Crystal	Space group	Theory	Remark	Calculated band gap [eV]	lab value
cubic KCaCl3	-	HSE	-	6.14	-
monoclinic Cu2NiAlS4	C2	r²SCAN	-	0.00	-
Cu2InGaTe4	I-4	HSE	-	1.22	Cu2InGaTe4 (alloy, I-42d): band gap 1.27 eV (film, optical absorption)
Ba4TbPd3O12	C2/m	HSE	4f levels left out	0.00	-
orthorhombic SrCo2N2	Ibam	HSE	-	1.48	-
monoclinic RhV2Se4	C2/m	HSE	-	0.00	-
monoclinic Y6CTe3S2	C2/m	HSE	-	0.00	-
Ag5Os2Cl12	P-1	r2SCAN+rVV10	-	0.00	-
monoclinic C13H22O2	P21	r2SCAN+rVV10	-	4.99	-
tetragonal Y2Pd4InGa3	P-4m2	r²SCAN	-	0.00	-
orthorhombic PbCuScSe3	Cmcm	HSE	-	1.54	-
triclinic HgVBr3	P-1	HSE	-	0.34	-